Calculated properties

| Crystal | Space group | Case | Method | Remark | Result | observed |
|---|---|---|---|---|---|---|
| AlAs4B3 | #160 | at 10 GPa | PBEsol | - | min. optical phonon freq. at Γ (imag. as negative) 53.89 cm-1 | - |
| strontium dialuminate | #15 | -2% uniaxial strain along [010] | rigid-ion Morse (force field) | - | V/N 12.4 Å3/atom | unstrained SrAl4O7 (C2/c): volume = 13.03 Å³/atom (diffraction) |
| ordered Hf0.75Zr0.25C | #221 | - | LDA | doubtful: it includes the strain energy of another functional's geometry | formation energy per atom -1.04 eV per atom | - |
| Au3Cu2Sn | #155 | - | r2SCAN | - | calculated density 12.71 g/cc; ⟨d_NN⟩ 2.628 Å; lattice constant a 6.352 Å; lattice parameter c 9.388 Å; avg. NN distance at the Cu site (6 neighbors) 2.621 Å | - |